KFeInH₆ (space group P312) | DFT-r2SCAN | energy above hull: 30 meV/atom | cohesive energy: 2.51 eV/atom | density: 3.38 g/cm³
Ti₂Ru₅GaB₂ (space group P4/mbm) | DFT-r2SCAN | resistivity times mean free path along worst axis: 22.9 ×10⁻¹⁶ Ω m²
Rb₃Sm₂TbTe₆ (space group C2/m) | r²SCAN+rVV10 | formation energy: -1.7 eV/atom
Ba2ZnTeO6 (space group Fm-3m) | DFT-r2SCAN | gap slope with pressure: 61.2 meV/GPa | theoretical gap slope with log volume: -8.11 eV | theoretical least direct gap slope with log volume: -8.11 eV | hydrostatic bulk modulus: 133 GPa [observed: Ba2ZnTeO6 (12-layer polytype, R-3m): bulk modulus 108 GPa (powder, synchrotron X-ray diffraction in a diamond anvil cell with neon)]